First-principles data

| Formula | Space group | experimental value | Method | Cell volume per atom [Å^3/atom] |
|---|---|---|---|---|
| monoclinic lithium hafnium oxide (Li$_{2}$HfO$_{3}$) | C2/m | - | r2SCAN+rVV10 | 10.5 |
| monoclinic La$_{2}$OC$_{2}$N$_{4}$ | C2/c | volume 13.86 Å³/atom (diffraction) | r2SCAN+rVV10 | 13.7 |